Compound	Space group	Functional	Average volume per atom [Å³/atom]	measured
NbS₂BrCl	Cm	r²SCAN+D4	22.5	-
LiAlS₂	Pmc2₁	DFT-r2SCAN	19.8	-
V₂Ga₄Ge	P4/mbm	r²SCAN+rVV10	15.2	-
YbHgSn	P-62m	DFT-r2SCAN	25.8	-
Sr₂Ni₅Si₃	P-3m1	r²SCAN+rVV10	16.6	-
Lu₂Cd₃Sn₃	Fmmm	DFT (LDA)	21.8	-
AgHg₃	Pm-3m	DFT-r2SCAN	21.9	-
BiCdSe2I	C2/m	r²SCAN+rVV10	29.1	volume 29.18 Å³/atom (293 K, diffraction)
Cs₂S	P6₃/mmc	r²SCAN+rVV10	36.9	Cs2S (Pnma): volume 39.93 Å³/atom (diffraction)
LiAuGa	P6₃/mmc	DFT-r2SCAN	16.1	-
Be₂VN₃	Cmc2₁	DFT-r2SCAN	8.7	-
BaPdBiSb	Cmcm	DFT-PBEsol	28.6	-
LaRuH₄	Cmcm	r²SCAN+rVV10	10.2	-
CaMgCd	Pnma	DFT-r2SCAN	27.1	-
RbTi₂N₃	P-3m1	DFT-PBEsol	12.0	-
BeNF7	R3m	optB86b-vdW	13.6	-
ThAsS	P4/nmm	r²SCAN+rVV10	22.3	-
LiPbCl₃	R3c	r²SCAN+rVV10	23.7	-
PtHgCd₂	P4/mmm	DFT-r2SCAN	19.6	-
Pb₂Bi₂O₅	C2/m	r²SCAN+rVV10	18.2	-
Al₂Se₃	Cc	DFT-HSE06	25.5	volume 24.63 Å³/atom (diffraction)
Li₈TiS₆	P6₃cm	DFT-r2SCAN	18.2	-
CsNaHg₂P₂	Ibam	DFT-r2SCAN	32.1	-
Cs₂PtH₆	Fm-3m	r²SCAN+D3	19.5	-